Formula  Symmetry  System  Theory  Remark  Result  expt.
Sr2PdAg  P4/mmm  -  HISS  -  D(E) averaged from about 0.2 eV below to about 0.2 eV above E$_F$ 0.372 states/eV per atom; ⟨v$_F$⟩ 7.397 10⁵ m/s; polycrystalline shear modulus in the Voigt-Reuss-Hill approximation 15.35 GPa; modulus of elasticity (Hill average) 39.73 GPa; second-order elastic constant C$_{11}$ 58.21 GPa; second-order elastic constant C$_{12}$ 20.56 GPa  -
trigonal F$_2$O$_6$P$_2$Te  P$\bar{3}$  +0.5% biaxial strain parallel to (0001)  r2SCAN+D3(BJ)  without LO-TO splitting  maximum zone-center phonon frequency (no LO-TO splitting) 1068 cm⁻¹  -
hexagonal niobium monotelluride (NbTe)  P6$_3$/mmc  -  RPA@r2SCAN  -  formation energy per atom -0.26 eV/atom  -
monoclinic Hf$_3$S$_5$Se  Cm  -  rVV10  -  atomic volume 23.3 Å3/atom  -
orthorhombic B$_2$CrRe  Amm2  -  RPA@r2SCAN  -  formation energy per atom -0.33 eV/atom  -
trigonal IrLiTe$_2$  P$\bar{3}$m1  +4.5% shear deformation between [11$\bar{2}$0] and [1$\bar{1}$00]  B1WC  -  elastic strain energy 7.661 meV/atom; shearing stress 2.575 GPa  -
CsCl-type MnPd  -  -  LDA  not the ground state  net magnetic moment μ 2.12 μB/atom  -
L12 FeNi$_3$  Pm$\bar{3}$m  -  PET-OMat-S (machine-learned potential)  -  minimum optical phonon frequency ω$_{min}$ at the Γ point (imaginary modes negative) 202.1 cm⁻¹  -
HgAsAlSeTe3  P1, No. 1  -  r2SCAN  without LO-TO splitting  maximum zone-center phonon frequency (no LO-TO splitting) 393 cm⁻¹  -
orthorhombic NbTa$_2$W$_3$  Cmm2  -  PET-OMAD-S (machine-learned potential)  -  formation energy per atom -0.01 eV/atom  -
tetragonal tantalum monophosphide (TaP)  I4$_1$md  -2.4% axial strain in the [001] direction  PET-MAD-S 1.6 (machine-learned potential)  without LO-TO splitting  maximum zone-center phonon frequency (no LO-TO splitting) 397 cm⁻¹  unstrained TaP (I41md): highest zone-centre phonon = 411 cm⁻¹ (single crystal, Raman at room temperature)
CuAg2Al3S6  C2  -  r2SCAN  -  mean nearest-neighbour (NN) distance of copper for a coordination number of 4 2.340 Å; mean nearest-neighbour (NN) distance of silver for a coordination number of 4 2.514 Å  -
tetragonal AsCd$_4$CsP$_2$  P4/mmm  -  optB88-vdW  -  atomic volume 27.0 Å3/atom  -
monoclinic AcNaSe$_4$Sr$_2$  P2/m  -  PBEsol  -  formation energy per atom -1.87 eV/atom  -
HfMoPt4  Pmmm  -  optB86b-vdW  doubtful: it includes the strain energy of another functional's geometry  formation energy per atom -0.69 eV/atom  -
tetragonal Ag$_3$ScSr$_2$  P4/mmm  -  PBEsol  -  ρ(300 K) 26.1 μΩ-cm  -